Calculated properties

NbTaN in P3m1, trigonal / LDA (VWN) / electronic density of states near the Fermi level (within about 0.2 eV) 0.407 states/eV per atom / average vF 6.125 10⁵ m/s
Al2Ga2InScN6 in Cm, monoclinic, -0.5% biaxial strain in the (100) plane / r2SCAN meta-GGA / longest center-to-vertex distance in the Ga coordination polyhedron 2.012 Å / relative change in the (100) interplanar spacing 0.431 %
Ti2PbCaO6 in Pmm2, orthorhombic / GGA-PBEsol / mass per unit volume 5.772 g/cm³ / mean nearest-neighbour distance 1.964 Å / a-axis lattice constant 3.758 Å / lattice parameter b 7.595 Å / mean distance between the calcium site and the 12 closest atoms 2.764 Å
PtIr3GeSi3 in Pm, +0.8% uniaxial strain along [010] / GGA-PBEsol / atomic volume 15 Å³/atom
Ni3Pt2Co3 in P-4m2, tetragonal, +2% biaxial strain in the (001) plane / GGA-PBEsol / atomic volume 12 Å³/atom
ZrTe2 in Pa-3, cubic / PBE+D2 (remark: doubtful: it includes the strain energy of another functional's geometry) / energy relative to the 1T phase 324.4 meV atom⁻¹
MoW3S4Te4 in Pm, monoclinic / r2SCAN+D3(BJ) / atomic volume 22 Å³/atom
Ce2Cl3Br3 in Pm / PET-OMat-S (machine-learned potential) / isotropic shear modulus μ (Hill approximation) 13.70 GPa / Young's modulus E in the Hill approximation 35.06 GPa
NbTiHfN3 in Imm2, orthorhombic / vdW-DF-C09 / E_f -2.0 eV/atom
CaLi2GeO4 in I-42m, tetragonal, -0.5% biaxial strain in the (001) plane / GGA-PBEsol (remark: without LO-TO splitting) / highest-frequency Γ mode without LO–TO splitting 706 cm⁻¹
cubic InN / GGA-PBE / atomic volume 16 Å³/atom; vs experiment: InN (P63mc): volume 15.39 Å³/atom (diffraction)
SnCuAg2 in P21/m, monoclinic, +3% biaxial strain in the (100) plane / LAK / D(EF) 0.266 states/eV per atom
RbCaInP2 in P-4m2, -1.2% biaxial strain in the (001) plane / MACE-MPA-0 (machine-learned potential) (remark: without LO-TO splitting) / highest-frequency Γ mode without LO–TO splitting 277 cm⁻¹
V2H in I41/amd, -3% biaxial strain in the (001) plane / r2SCAN meta-GGA (remark: doubtful) / E_strained − E_unstrained 22.27 meV atom⁻¹
AgCuIn in Cm / GGA-PBEsol / shortest Cu nearest-neighbour distance 2.598 Å / longest center-to-vertex distance in the Cu coordination polyhedron 3.494 Å
ordered Ge0.25Si0.75O2 in P-4, tetragonal, +3% uniaxial strain along [100], other dimensions held / GGA-PBEsol / conduction-band effective mass 0.60 m_e
WVO5 in I4mm, tetragonal / revPBE (remark: doubtful: it includes the strain energy of another functional's geometry) / E_f -2.1 eV/atom
ZnSnO3 in R32 / DFT-LDA / conduction-band effective mass 0.15 m_e
PbSiBi2 in R3m, rhombohedral / PET-MAD-S 1.6 (machine-learned potential) (remark: without LO-TO splitting) / highest-frequency Γ mode without LO–TO splitting 246 cm⁻¹
ordered Hf0.5Zr0.5O2 in P-3m1, trigonal, +2.25% shear strain between [1-100] and [11-20] / HSE06@PBE / calculated direct gap Eg,dir 6.242 eV
B2NAs in P-6m2, hexagonal / vdW-DF / atomic volume 15 Å³/atom
ordered In0.4Ga0.6N in R3m, rhombohedral, +2% biaxial strain in the (0001) plane / SevenNet-l3i5+D3(BJ) (machine-learned potential) / atomic volume 14 Å³/atom
SnCdO3 in R32, rhombohedral / SevenNet-0 (machine-learned potential) / atomic volume 14 Å³/atom
AlIn6P4As3 in R3m, rhombohedral / GGA-PBEsol / a-axis lattice constant 4.177 Å / c 71.74 Å / mass per unit volume 4.892 g/cm³ / mean nearest-neighbour distance 2.530 Å / shortest Al nearest-neighbour distance 2.361 Å / longest center-to-vertex distance in the Al coordination polyhedron 2.496 Å